1. Li3VO4 in P2/c: SOGGA11 CBM effective mass 3.77 mₑ
2. YbI2 in Pnnm, +3.6% shear strain between [001] and [100]: r2SCAN median photon energy of the optical transitions 7.330 eV, elastic strain energy 1.463 meV atom⁻¹, shear stress τ 0.322 GPa
3. rhombohedral nickel(II) titanate (NiTiO3) in R3, No. 146: HSE06 net spin moment 0.40 Bohr magnetons per atom [observed: NiTiO3 (R-3): saturation moment per atom 0.446 μB (in a saturating field, 1.5 K, pulsed-field magnetisation)]
4. monoclinic ordered Rb2Zn0.5Cd0.5Ge0.5Sn0.5 in Cm, No. 8, Cm order with 50% unlike pairs: PBEsol energy measured from that of the Cm ordering with an unlike-pair fraction of 100% 2.908 meV atom⁻¹
5. orthorhombic ordered Y2Si0.5Ge0.5Te in Cmmm, No. 65: PET-OMat-S (machine-learned potential) ΔHf -1.09 eV/atom
6. SrV2O4 in Cmcm, on the lattice of CaV2O4: optPBE-vdW mean density of states in a window of roughly ±0.4 eV centred on EF 0.476 states/eV per atom
7. cubic Ag3 Nb1 in Pm-3m, No. 221: PBEsol ΔHf 0.56 eV/atom
8. tetragonal Co4 Pt1 in I4/m, No. 87, spins 120° spiral: vdW-DF-cx net spin moment 0.00 Bohr magnetons per atom
9. tetragonal ordered NiZr0.625Ti0.375 in I4/mmm, No. 139, +2.25% shear strain between [100] and [001]: r2SCAN average nearest-neighbor distance 2.632 Å, shortest center-to-vertex distance in the Zr coordination polyhedron 2.582 Å, longest Zr bond length in the first coordination shell 3.155 Å
10. orthorhombic C1 Fe1 Y2 in Immm, No. 71, +1% biaxial strain in the (001) plane, other dimensions held: r2SCAN mean density of states in a window of roughly ±0.2 eV centred on EF 0.472 states/eV per atom, mean Fermi speed 3.349 10⁵ m/s, spin polarization near EF -11.75 %, maximum site-projected spin moment 1.883 μB
11. Ca2CoZnO2S2 in P3m1: CHGNet 0.3.0 (machine-learned potential) elastic tensor component C44 16.73 GPa, Voigt-Reuss-Hill Poisson ratio ν_VRH 0.364, longitudinal sound speed in the polycrystalline material 4.680 km s⁻¹, transverse wave speed cT in a polycrystalline solid 2.165 km s⁻¹, Debye characteristic temperature from elastic data 280.8 K
12. BaS in Pm-3m, at 3 GPa: HSE06 (remark: doubtful) directional harmonic mean hole mass ⟨1/mh*⟩⁻¹ 0.435 mₑ
13. tetragonal Al4 Cu5 in I4/mmm, No. 139: r2SCAN mean atomic volume 12.9 Å^3/atom
14. orthorhombic ordered Cd0.5Hg0.25Zn0.25Se0.25Te0.75 in Pmm2, No. 25: PET-OMat-S (machine-learned potential) (remark: without LO-TO splitting) top zone-centre optical mode 174 cm-1
15. orthorhombic Al2 Pt1 Ru1 in Pmmm, No. 47, P4/mmm order with 33% unlike pairs: PET-MAD-S 1.6 (machine-learned potential) energy measured from that of the P4/mmm ordering with an unlike-pair fraction of 67% 26.06 meV atom⁻¹
16. orthorhombic Ba1 Ca2 Sn1 in Cmcm, No. 63, +1.6% biaxial strain in the (001) plane: r2SCAN lattice parameter along the a axis 5.252 Å, unit cell dimension b 13.80 Å, cell parameter along the c axis 8.920 Å, density 3.454 g/cm^3, average nearest-neighbor distance 3.365 Å, shortest center-to-vertex distance in the Ca coordination polyhedron 3.235 Å
17. rhombohedral Au1 Cd5 Ga4 in R-3m, No. 166: PBEsol ΔHf 0.01 eV/atom
18. TiNi2Ga in P4/mmm: PBEsol lowest optical phonon frequency at Γ (imaginary shown as negative) 146.9 cm-1
19. triclinic C14H8Fe2N6O4S4 in P-1, No. 2, at 2 GPa: rVV10 mean atomic volume 11.3 Å^3/atom [observed: C14H8Fe2N6O4S4 (P-1) at ambient pressure: volume 12.81 Å³/atom (273 K, diffraction)]
20. rhombohedral In1 O6 Sb1 Sc2 in R3, No. 146, on the lattice of Sc2BiSbO6: r2SCAN elastic tensor component C33 79.16 GPa, elastic tensor component C44 26.96 GPa, Voigt-Reuss-Hill Poisson ratio ν_VRH 0.139, longitudinal sound speed in the polycrystalline material 4.293 km s⁻¹, transverse wave speed cT in a polycrystalline solid 2.779 km s⁻¹, Debye characteristic temperature from elastic data 372.2 K
21. cubic B1 N3 Zr4 in Pm-3m, No. 221, at 6 GPa: r2SCAN mean atomic volume 12.3 Å^3/atom
22. trigonal Mg1 O3 Zn2 in P3m1, No. 156, -1.2% uniaxial strain along [11-20]: r2SCAN elastic strain energy 0.680 meV atom⁻¹, σ (uniaxial, tension positive) -1.538 GPa
23. monoclinic C1 P2 S3 Y6 in C2/m, No. 12: MACE-MPA-0 (machine-learned potential) Hill-averaged shear modulus GH 60.24 GPa, Hill Young's modulus EH 147.0 GPa, Voigt-Reuss-Hill Poisson ratio ν_VRH 0.221, longitudinal sound speed in the polycrystalline material 6.040 km s⁻¹, transverse wave speed cT in a polycrystalline solid 3.617 km s⁻¹, Debye characteristic temperature from elastic data 430.9 K
24. monoclinic Ga2 In1 Se4 in Pm, No. 6: LDA (remark: doubtful: it includes the strain energy of another functional's geometry) ΔHf -0.49 eV/atom